compound	space group	case	experimental value	theory	remark	result
rocksalt OZn(110) slab	Fm-3m, cubic	film thickness 6.1 Å	-	PET-OMat-S (machine-learned potential)	-	surface energy σ 1.3 J/m2
As3Cs6In(010) slab	P21/m, monoclinic	film thickness 12.9 Å	-	DFT-PBE	-	mean nearest-neighbor separation 3.230 Å; separation of the film's two opposite outermost atomic planes 14.27 Å; minimum nearest-neighbour distance 2.656 Å
BiFe2LaO6	R3, rhombohedral	Co_Fe (site 1 of 2), 1 in every 6 substituted	-	DFT-PBE	-	net μ_spin per cell 0.996 μB; maximum atom-resolved spin moment 3.688 μB
Be3Te4Zn	R3m, rhombohedral	-	-	mBJ	-	calculated widest gap in the density of states around E_F 2.338 eV; calculated highest occupied to lowest unoccupied eigenvalue gap 2.338 eV
S3SeW2	P3m1, trigonal	neutral Vac_Se, 24-atom simulation cell	-	HSE06@PBE	-	calculated widest gap in the density of states around E_F 1.032 eV; calculated highest occupied to lowest unoccupied eigenvalue gap 1.032 eV
CGeSn2(11-20) slab	R3m, rhombohedral	film thickness 5.8 Å	-	DFT (LDA)	-	surface energy σ 0.5 J/m2
CHfMoN	P3m1, trigonal	neutral Vac_Hf, 36-atom supercell, referenced to the pure elements	-	SevenNet-l3i5 (machine-learned potential)	-	E_form 2.3 eV
CoNiPd	P3m1, trigonal	-	-	DFT-PBEsol	-	unit-cell parameter a 2.591 Å; c-axis length 6.194 Å; ρ 10.33 g/cm³; mean nearest-neighbor separation 2.469 Å; minimum nearest-neighbour distance 2.408 Å
Hg2In(100) slab	I4/mmm, tetragonal	film thickness 5.5 Å	-	PBE+D3	-	surface energy σ 0.6 J/m2
GeSi2Sn(11-20) slab	R3m, rhombohedral	H-capped slab of thickness 8.2 Å	-	DFT-PBEsol	-	VBM depth below vacuum 4.6 eV
In2Te5	Cmc21	sheet, 1 layer	-	PBE+D3(BJ)	-	cleaving energy 0.4 J/m2
Ag2SnTe3(100) slab	Imm2, orthorhombic	film thickness 4.6 Å	-	DFT-PBEsol	-	VBM depth below vacuum 4.8 eV
KBBF (BBe2F2KO3)	-	neutral Vac_K, 36-atom simulation cell	undoped BBe2F2KO3 (R32): optical gap 9.7 eV (7 K, lowest)	DFT-PBEsol	-	calculated widest gap in the density of states around E_F 6.427 eV; calculated highest occupied to lowest unoccupied eigenvalue gap 0.000 eV
In2Ga3AlP6	C2	-	-	PET-MAD-S 1.6+D3(BJ) (machine-learned potential)	-	v_t (polycrystal) 3.183 km s⁻¹; elastic-constant Debye temperature T_D 378.1 K
cubic SrTiO3	Pm-3m	Bi substituting for Ti, 1 in 8	undoped SrTiO3 (cubic perovskite, Pm-3m): band gap 3.2 eV	DFT-HSE06	doubtful: the k-mesh, or the interpolation on it, may be too coarse	calculated widest gap in the density of states around E_F 1.536 eV; net μ_spin per cell 0.000 μB; maximum atom-resolved spin moment 0.000 μB
HfO4Zr(100) slab	P21, monoclinic	film thickness 10.1 Å	-	DFT-PBEsol	-	electron affinity χ 3.7 eV